Calculated properties

MgCd3Te4 (P3m1); DD-RSH-CAM+SOC; calculated band gap E_g 1.92 eV
tetragonal MgZnS2 (#122); evGW0@r2SCAN; calculated band gap E_g 4.65 eV
Zn2SnO4 (I-42m); HSEsol; calculated band gap E_g 2.61 eV
rhombohedral MgCd4Te5 (#160), +2.25% uniaxial strain parallel to [1-100]; HSEsol+SOC; calculated band gap E_g 1.25 eV
CuPt-ordered Ga2PAs (R3m), +1% biaxial strain in the (0001) plane, other dimensions held; PBEsol+D3; calculated band gap E_g 0.86 eV [experimental value: unstrained Ga2PAs (alloy, F-43m): band gap = 2.0 eV (300 K)]
cubic YNbAl4 (#216); HSE06; calculated band gap E_g 0.00 eV
orthorhombic Ba4Pd4Te3Se (#44); HSE06; calculated band gap E_g 0.60 eV
gamma-Sr2GeSe4; r²SCAN; calculated band gap E_g 2.18 eV [experimental value: band gap = 2.0 eV (optical)]
Tl3SeCl (C2/m), on the lattice of Tl3SCl; HISS+SOC; calculated band gap E_g 0.36 eV
orthorhombic Au3NbSe2Te2 (#35), lattice fixed to that of Ag3NbSe2Te2; DD-r2SCANH; calculated band gap E_g 1.42 eV
trigonal InAl2NP2 (#156); HSE06; calculated band gap E_g 0.84 eV
PbCO2Cl (C2/m); TPSSh; calculated band gap E_g 3.95 eV
Ga5PAs4 (I-4m2), +1.6% biaxial strain in the (001) plane; HSE06; calculated band gap E_g 1.28 eV [experimental value: unstrained GaP0.2As0.8 (alloy, F-43m): band gap = 1.65 eV (300 K, direct, electroreflectance)]
tetragonal HgPbSe2 (#115); M11; calculated band gap E_g 4.63 eV
orthorhombic CdTi2O5 (#63); HSEsol; calculated band gap E_g 4.80 eV
orthorhombic In3GaS4 (#63); HSE06; calculated band gap E_g 1.47 eV